Simulation summary

* α-O<sub>3</sub>TeTl<sub>2</sub>: r2SCAN+rVV10 volume 20 Å³/atom [observed: volume 20.17 Å³/atom (298 K, diffraction)]